With MACE-MPA-0 (machine-learned potential), we obtain for a Pb substitutional on Sn (Pb_Sn) (site 1 of 7) in Sn₁₃Co₂ in No. 2 (on 1 of 26 sublattice sites) an energy of substitution of 0.34 eV. With PBEsol, we obtain for KNa3O2 in Imma an enthalpy of formation of -1.12 eV atom⁻¹. Calculations on the (010) surface of TlNi3O6 in C2/m (4.2 Å film) with r2SCAN+rVV10 yield a WF of 6.00 eV. Calculations on Zn substituting for Ga in Sc2Ir3Ga in P-3m1 (1 in 6) with HSE06 yield an energy of substitution of 0.71 eV. With r²SCAN, we obtain for neutral Ge on the Ni site (Ge_Ni) (site 4 of 4) in Ni₉Ge₂As in No. 123 (simulation box of 48 atoms) a density of states within about 0.4 eV of the Fermi energy of 0.676 states/eV per atom. With SOGGA11-X, we obtain for Zn₂Cd₂Mg₂Se₅S in No. 5 (remark: doubtful: it includes the strain energy of another functional's geometry) a MgCdZnS₃–MgCdZnSe₃ mixing energy (Imm2 endmembers as reference) of 0.259 meV atom⁻¹. With HSE06, we obtain for the (100) surface of CdHg2SeTe2 in Imm2 (11.3 Å film) a VBM depth below vacuum of 5.51 eV. With r2SCAN+D3(BJ), we obtain for the (100) face of Zn₂Rh₂Y in No. 127 (18.0 Å thick) a WF of 4.39 eV. Calculations on a Fe substitutional on Cu (Fe_Cu) (4-fold site) in Al₂Cu₉Sr₃ in No. 12 (on 1 of 18 sublattice sites) with r2SCAN+rVV10 yield a density of states within about 0.4 eV of the Fermi energy of 0.427 states/eV per atom, a spin polarization near the Fermi level of -4.06 % and a largest local magnetic moment (spin contribution) of 2.919 μB. Calculations on Au₈Li₃ in No. 12 with r²SCAN yield an average bond length from Au to its 12 closest atoms of 2.855 Å. With r²SCAN, we obtain for orthorhombic perovskite calcium titanate a calculated largest gap near EF of 2.881 eV and a calculated energy separation between the highest filled and lowest empty states of 2.881 eV. When it is measured, the band gap is 3.5 eV (orthorhombic perovskite). Calculations on the (100) face of NiCuLaGe₂ in No. 129 (4.2 Å thick) with LDA yield a WF of 3.23 eV. Calculations on Fe substituting for Al (next to 9 Al and 3 Mn) in Mn5Al8 in R3m (1 in 16) with MACE-MPA-0 (machine-learned potential) yield an energy of substitution of -1.24 eV. With HSE06, we obtain for the (110) face of Ag₃BaSb₂ in No. 12 (13.2 Å thick) (remark: doubtful: it includes the strain energy of another functional's geometry) a surface formation energy of 0.53 J/m2. Calculations on Pt₆Ba₂SiAs in No. 166 with MACE-MPA-0 (machine-learned potential) yield an enthalpy of formation of -0.73 eV atom⁻¹. With PBEsol, we obtain for Hg6ZnCdTe8 in P1 an enthalpy of formation of -0.20 eV atom⁻¹.